Calculations on Cu2ZnHfSe3Te (space group Cm, no. 8) with hybrid DFT (HSE06) yield a calculated band gap of 1.40 eV.

Calculations on Ba2Ag4Sn3P (barium silver tin phosphide) (space group P-4m2, no. 115) (+1.5% [110]/[001] shear strain) with SevenNet-0 (machine-learned potential) yield an energy relative to the unstrained cell of -0.604 meV/atom and a shear stress of 0.100 GPa.

With DFT-PBEsol, we obtain for TaV2C2 (space group R-3m) (+0.8% biaxial strain in the (11-20) plane) a volume of 11.1 Å³/atom.

With LAK, we obtain for La3ScBiSb3 (lanthanum scandium bismuth antimonide) (space group Amm2, no. 38) (remark: doubtful: it includes the strain energy of another functional's geometry) an energy of formation of -1.17 eV/atom.

With rev-vdW-DF2, we obtain for La2SbBr2 (space group P-3m1, no. 164) a calculated band gap of 0.00 eV.

Calculations on TaAs (tantalum arsenide) (space group Pnma, no. 62) with DFT-PBEsol (remark: doubtful: two programs disagree under PBEsol) yield an extinction coefficient at 589 nm of 2.210.

With DFT (LDA), we obtain for CaRhO (calcium rhodium oxide) (space group P42/mmc, no. 131) (remark: doubtful: it includes the strain energy of another functional's geometry) an energy of formation of -1.44 eV/atom.

With r²SCAN+rVV10, we obtain for WNb3S7Te (space group Pm, no. 6) (under 4.5 GPa pressure) a volume of 18.8 Å³/atom.

Calculations on BaMnSb (space group P4/nmm) with hybrid DFT (HSE06) (remark: not the ground state; doubtful: it includes the strain energy of another functional's geometry) yield an energy of formation of -0.63 eV/atom.

With rVV10, we obtain for C10H4N2S2 (space group P-1, no. 2) (-0.5% (010) biaxial strain) a calculated smallest direct gap of 1.973 eV.

With DFT-PBEsol, we obtain for Ba4AgAuO6 (space group Cmcm) (at 5 GPa) a volume of 16.8 Å³/atom. Experiment gives Ba4AgAuO6 (Cmcm) at ambient pressure a volume of 18.22 Å³/atom (diffraction).

Calculations on Y4HfRh5 intermetallic (space group P4/mmm, no. 123) with DFT-PBEsol yield an energy of formation of -0.83 eV/atom.

With EAM (force field), we obtain for Zr3Co2Cu intermetallic (space group P4/mmm, no. 123) a volume of 16.1 Å³/atom.

With DFT (r2SCAN), we obtain for Rb2Ag2ZrSe4 (space group C222) a volume of 30.4 Å³/atom.

Calculations on Co5Pd2 intermetallic (space group Immm, no. 71) (AFM stacking of FM (110) layers) with DFT (r2SCAN) (remark: doubtful: it includes the strain energy of another functional's geometry) yield an energy relative to the ferromagnetic start of 292.2 meV per Co atom.

With r²SCAN+rVV10, we obtain for NbSn2S6 (niobium tin sulfide) (space group C2/m, no. 12) ([001] axis strained uniaxially by -1.5%) a calculated band gap of 0.00 eV.